When a (110) slab of lanthanum iridium phosphide (LaIrP) [I41md] (7.3 Å thick layer) is calculated with DFT-PBE (remark: doubtful: it includes the strain energy of another functional's geometry), the specific surface energy is 1.0 J/m².
We ran DFT-PBEsol on a (10-10) slab of Ru (≈7 Å thick, Ru → Ir substitution at the outermost Ru sites) and found that its workfunction is 5.6 eV.
We ran LDA (VWN) on a two-dimensional crystal of 3R-NbS2 [R3m] (2-layer) and found that its computed bandgap is 0.0 eV. As measured, bulk NbS2 (P63/mmc) has a band gap of 0 eV (a metal, no gap).
When germanium on the aluminum site (Ge(Al)) (next to 1 Co) in intermetallic CoAg3Al6 [P3m1] (site fraction 1/18) is calculated with DFT-PBE, the substitution energy is 0.8 eV.
When LaOI [P4/nmm] is calculated with MACE-MPA-0+D3(BJ) (machine-learned potential), the Hill shear modulus is 27.70 GPa, the isotropic Young's modulus in the Voigt–Reuss–Hill (VRH) scheme is 66.54 GPa, the elastic constant C11 is 113.9 GPa, the elastic constant C12 is 31.28 GPa, the elastic constant C13 is 21.15 GPa and the elastic constant C33 is 30.66 GPa.
When a (110) slab of intermetallic CuIn4 [Ccce] (5.5 Å thick layer) is calculated with DFT-PBEsol, the computed bandgap is 0.0 eV.
When tantalum niobium phosphide (Ta3NbP4) [C2] is calculated with hybrid DFT (HSE06) (remark: doubtful: it includes the strain energy of another functional's geometry), the ΔH_mix relative to NbP (I41md) and TaP (I41md) is -0.993 meV per atom.
We ran SevenNet-0 (machine-learned potential) on Te substituting for As (next to 4 In) in In2GaAs2Sb [P3m1] (1 in 8) and found that its substitution energy is 0.0 eV.
When a two-dimensional crystal of SnGeSb4Te8 [C2/m] (number of layers: 1) is calculated with HSE06@PBE, the ionization potential is 4.9 eV.
We ran DFT-PBE on a (100) slab of rutile HfO2 (9.7 Å thick layer) and found that its mean distance to the closest neighbouring atom is 2.022 Å, its slab thickness between the outermost nuclei is 9.318 Å and its separation of the closest pair of atoms is 1.995 Å.
We ran DFT-PBEsol on the (10-11) surface of SrCd2As2 [P-3m1] (6.8 Å film) and found that its ionization potential is 3.9 eV.
We ran PBE+D3(BJ)+U on lithium zinc cadmium arsenide (Li4ZnCd3As4) [P-43m] and found that its average electron effective mass is 0.04 m_e.
We ran PET-OMat-S+D3(BJ) (machine-learned potential) on a sheet of Sc2Sb2S3Te3 [Cm] (1 layer) and found that its cleavage energy Ecl is 0.4 J/m².
We ran DFT-PBE on gallium on the silicon site (Ga(Si)) in B2 RuSi (site fraction 1/16) and found that its density of states within about 0.4 eV of the Fermi energy is 0.160 states/eV per atom.
When a (001) slab of silver chloride (AgCl) (≈11 Å thick, Ag → Li substitution at the outermost Ag sites) is calculated with DFT-PBEsol, the mean distance to the closest neighbouring atom is 2.527 Å, the out-of-plane distance between the outermost atoms is 8.105 Å and the first-neighbor distance from a substitutional site to the film's host atoms is 2.433 Å.
We ran HSE03 on a (11-20) slab of TiSiC2 [R3m] (6.4 Å thick layer) and found that its electron affinity is 3.2 eV.
When a (100) slab of CuBiSeO [P4/nmm] (3.9 Å thick layer) is calculated with DFT (LDA), the electron affinity is 3.6 eV.
When a neutral vacant indium site (Va(In)) (site 2 of 2) in defect chalcopyrite In2ZnSe4 ((001) biaxial strain ε = -1%, 35-atom cell, relative to the pure elements) is calculated with DFT-PBEsol, the formation energy E_f is 3.3 eV.
We ran DFT-PBEsol on a (010) slab of Ta3CN2 [Ama2] (13.5 Å thick layer) and found that its computed bandgap is 0.0 eV.
We ran PET-OMat-S (machine-learned potential) on the (010) surface of Nb2O5 [Pmmn] (12.9 Å film) and found that its specific surface energy is 0.6 J/m².
When a neutral single vacancy (Va(Te)) in trigonal Te [P3121] (27-atom simulation cell, with respect to the elemental phases) is calculated with PBE+D3(BJ) (remark: doubtful), the formation energy E_f is 1.1 eV. In the lab, Te (P3121) shows a vacancy formation energy of 0.8 eV (single crystal, approximate, from quenched-in acceptor concentration attributed to vacancies, quenching).
When hafnium zirconium titanium nitride (HfZr2Ti2N5) [C2/m] is calculated with DFT (LDA) (remark: doubtful: it includes the strain energy of another functional's geometry), the formation energy from the elements is -2.1 eV atom⁻¹.
When D022 Al3Nb is calculated with DFT-PBEsol, the average volume per atom is 16 A^3/atom.
When a (110) slab of intermetallic HfTiRuCu [P4mm] (8.8 Å thick layer) is calculated with DFT-PBE, the density of states within about 0.2 eV of the Fermi energy is 0.897 states/eV per atom.